How well do first-principles methods describe RaF2 (Fm-3m)?

Density
- calculated, r2SCAN+U: 6.72 g/cm³
- calculated, DFT-HSE06: 6.689 g/cm³
- calculated, r2SCAN+rVV10: 6.83 g/cm³
- calculated, DFT-r2SCAN: 6.72 g/cm³
- calculated, r2SCAN0: 6.79 g/cm³
- calculated, PBE0: 6.7 g/cm³
- measured: 6.7 g/cm³ (cubic, 298 K)
- measured: 6.75 g/cm³ (C1)
- measured: 6.74 g/cm³ (CaF2 type, X-ray diffraction)

Volume
- calculated, PET-MAD-S 1.6+D3(BJ) (machine-learned potential): 22.32 Å³/atom
- calculated, DFT-r2SCAN: 21.75 Å³/atom
- calculated, r2SCAN-L: 21.59 Å³/atom
- calculated, r2SCAN0: 21.52 Å³/atom
- calculated, DFT-PBEsol: 21.14 Å³/atom
- calculated, r2SCAN+D3(BJ): 21.56 Å³/atom
- calculated, DFT-HSE06: 21.85 Å³/atom
- calculated, r2SCAN+rVV10: 21.39 Å³/atom
- calculated, r2SCAN+U: 21.76 Å³/atom
- calculated, HISS: 21.66 Å³/atom
- calculated, PBE0: 21.82 Å³/atom
- calculated, r2SCAN+D4+SOC: 21.55 Å³/atom
- calculated, PET-MAD-S 1.6 (machine-learned potential): 22.51 Å³/atom
- calculated, r2SCAN+SOC: 21.7 Å³/atom
- measured: 21.65 Å³/atom (diffraction)

Lattice constant a
- calculated, DFT-HSE06: 6.4 Å
- measured: 6.368 Å (fluorite type)
- measured: 6.379 Å (C1)
- measured: 6.38 Å (CaF2 type, X-ray diffraction)